| crystal | symmetry | system | theory | result | measured |
|---|---|---|---|---|---|
| YHf2N3 | C2/m | neutral N vacancy (VN) | r2SCAN | change in net magnetic moment per vacancy 0.00 μB | - |
| Zr8O2N3 | C2/m | (11-1) surface | r2SCAN | γ_surf 1.53 J/m2 | - |
| BaAu2F8 | I-4 | - | the study of doping limits (r²SCAN, against HSE06's band edges) | n-type Fermi-level limit below EC 0.49 eV; Fermi-level limit for hole doping, measured upward from the top of the valence band 0.36 eV; larger of the n-type and p-type doping limits 0.49 eV | - |
| La2ZnSnO6 | P21/c | - | r²SCAN+U, scaled to measurement | Mn²⁺ luminescence energy from r2SCAN+U 1.80 eV | - |
| orthorhombic perovskite yttrium scandate | - | - | r2SCAN | atomic volume 12.2 Å³/atom | - |
| ZnBeSi2N4 | I-4 | compare: mixture | BEEF-vdW | DFT formation energy E_form (BEEF-vdW) -0.896 eV/atom; BEEF-vdW ensemble standard deviation of the formation energy 0.174 eV/atom; uncertainty in the energy above the competing-phase mixture 15 meV atom⁻¹; share of ensemble functionals that energetically favor it over the mixture of competing phases 0.00 % | - |
| stannite Cu2CdSiTe4 | I-42m | - | HSE06 | theoretical bandgap 1.29 eV | - |
| olivine-type CaMnGeO4 | - | gap: HSE06, wavelength: 589, thickness: 500 | r²SCAN+U with independent particles and HSE06's gap, at 589 nm | real part of the refractive index at 589 nm (provided the direct gap exceeds the photon energy) 1.80; Δn at 589 nm (for hν < direct Eg) 0.063 | - |
| magnesium metasilicate post-perovskite | - | - | r2SCAN | atomic volume 8.1 Å³/atom | MgSiO3 (Pbca): volume 10.41 Å³/atom (diffraction) |
| Ge13Sb13Te32 | P1 | pH: 7 | a Pourbaix diagram (r²SCAN+rVV10, with tabulated energies of ions and oxides) | ΔG_pbx (pH 7, 1.23 V) 4.17 eV/atom; proportion of atoms other than O and H forming aqueous or gaseous species at 1.23 V and pH 7 100 %; volume ratio of oxygen-containing solid products to the parent phase at pH 7 and 1.23 V 0.0 | - |
| CaV3O5 | Cmcm | - | HSE06 | theoretical direct gap Eg^dir 0.86 eV | - |
| MnCo | R-3m | spin polarisation off | r2SCAN | ρ 9.32 g cm⁻³; cohesive energy 3.49 eV/atom; DOS(EF) 1.652 per eV per atom | - |
| Heusler ScNi2Ga | - | - | r2SCAN | minimum anti-site pair energy 1.54 eV | - |
| Ag2Al2Se3S | C2 | - | r2SCAN | modulus of rigidity (G) 18 GPa; elastic modulus (E) 49 GPa | - |
| corundum-type Mg4Nb2O9 | - | ion: Cu, by: interstitial, directions: 1 | a search for hops corrected in HSE06 (with a learned potential, which alone relaxed some or all structures) | HSE06-calculated migration energy Em of Cu_i along the easiest route 1.43 eV | - |
| La3Cu2In3 | C2/m | - | r²SCAN+rVV10 | modulus of rigidity (G) 22 GPa; elastic modulus (E) 58 GPa | - |